Simulation summary

## Zn<sub>4</sub>SSe<sub>3</sub> (space group Pc, no. 7)
LDA results
remark: doubtful: it includes the strain energy of another functional's geometry
formation energy from the elements: -0.7 eV/atom

## SnZn<sub>2</sub>Au (space group P4/mmm, no. 123)
GGA-PBEsol results
formation energy from the elements: 0.0 eV/atom

## RbMgAgTe2 (space group I-4m2)
GGA-PBEsol results
formation energy from the elements: -0.8 eV/atom

## CdTa<sub>2</sub> (space group Fmmm, no. 69)
RPA@r2SCAN results
remark: doubtful: it includes the strain energy of another functional's geometry
formation energy from the elements: 0.1 eV/atom

## Ru<sub>7</sub>V (space group P-6m2, no. 187)
r²SCAN results
formation energy from the elements: -0.1 eV/atom

## GaAu<sub>2</sub>S<sub>3</sub> (space group Cc, no. 9)
LDA results
remark: doubtful: it includes the strain energy of another functional's geometry
formation energy from the elements: -0.2 eV/atom

## Sc5In4Sn (space group P4/mmm)
OFR2 results
remark: doubtful: it includes the strain energy of another functional's geometry
formation energy from the elements: -0.5 eV/atom

## CdAg<sub>8</sub> (space group I4/mmm, no. 139)
PET-MAD-S 1.6 (machine-learned potential) results
formation energy from the elements: 0.0 eV/atom

## Ni<sub>3</sub>CoTaZr (space group Cm, no. 8), Cm order with 33% unlike pairs
r²SCAN results
formation energy from the elements: -0.2 eV/atom

## HfZnO<sub>3</sub> (space group R3c, no. 161)
vdW-DF results
formation energy from the elements: -3.0 eV/atom

## Hg<sub>2</sub>CdMgS<sub>4</sub> (space group P3m1, no. 156)
HSE06 results
formation energy from the elements: -0.7 eV/atom

## Co<sub>4</sub>As<sub>4</sub>Te<sub>3</sub>Se (space group R3, no. 146)
LAK results
remark: doubtful: it includes the strain energy of another functional's geometry
formation energy from the elements: 0.0 eV/atom

## AlNi<sub>4</sub>La (space group Cmmm, no. 65)
SevenNet-l3i5 (machine-learned potential) results
formation energy from the elements: -0.5 eV/atom
lab value: AlNi4La (P6/mmm): formation enthalpy = -0.424 eV/atom (aluminum solution calorimetry)

## IrY<sub>6</sub>Se<sub>12</sub> (space group R-3, no. 148)
N12 results
remark: doubtful: it includes the strain energy of another functional's geometry
formation energy from the elements: -1.2 eV/atom

## Co2Cu2Ni (space group P-1), P-1 order with 50% unlike pairs
r²SCAN results
formation energy from the elements: 0.1 eV/atom

## AlNi<sub>2</sub>Pd<sub>2</sub> (space group I4/mmm, no. 139)
SCAN+rVV10 results
formation energy from the elements: -0.4 eV/atom

## Sc<sub>2</sub>S<sub>2</sub>Se (space group Immm, no. 71)
HSE06 results
remark: doubtful: it includes the strain energy of another functional's geometry
formation energy from the elements: -2.1 eV/atom

## WTaMoCo5 (space group Cm)
GGA-PBEsol results
formation energy from the elements: -0.1 eV/atom

## Pb<sub>3</sub>SiO (space group Pm-3m, no. 221)
HSE06 results
remark: doubtful: it includes the strain energy of another functional's geometry
formation energy from the elements: 0.1 eV/atom

## LuZrFeGe2 (space group C2/m)
r²SCAN results
formation energy from the elements: -0.6 eV/atom

## Y6Sc2CN (space group P4/mmm)
LAK results
remark: doubtful: it includes the strain energy of another functional's geometry
formation energy from the elements: -0.3 eV/atom

## Al<sub>2</sub>NiTi (space group P4/mmm, no. 123)
RPA@r2SCAN results
formation energy from the elements: -0.5 eV/atom

## W<sub>2</sub>La<sub>2</sub>C<sub>3</sub> (space group C2/m, no. 12)
PET-OMat-S (machine-learned potential) results
formation energy from the elements: -0.2 eV/atom

## NbInH<sub>5</sub> (space group Imma, no. 74)
vdW-DF-cx results
remark: doubtful: it includes the strain energy of another functional's geometry
formation energy from the elements: 0.3 eV/atom

## AuPt<sub>5</sub>P (space group P4/mmm, no. 123)
r²SCAN results
formation energy from the elements: -0.2 eV/atom

## Mg6CdAl (space group P4/mmm)
HSE06 results
remark: doubtful: it includes the strain energy of another functional's geometry
formation energy from the elements: 0.0 eV/atom

## NbNi3 (space group P21/m)
MACE-MPA-0 (machine-learned potential) results
formation energy from the elements: -0.3 eV/atom
lab value: NbNi3 (Pmmn): formation enthalpy = -130 kJ/mol (give or take 0.049, by calorimetry)

## CaPt2ZnGe (space group P4/nmm)
r²SCAN results
formation energy from the elements: -0.8 eV/atom

## fluorite americium dioxide
r²SCAN results
formation energy from the elements: -3.2 eV/atom
lab value: formation enthalpy = -932 kJ/mol (fluorite)

## Nb6FeBi2 (space group P-62m)
HSE06 results
formation energy from the elements: 0.2 eV/atom

## Zn2CrO4 (space group C2/c)
HSE06 results
formation energy from the elements: -1.6 eV/atom

## C54 Al<sub>2</sub>Ru
RPA@r2SCAN results
formation energy from the elements: -0.7 eV/atom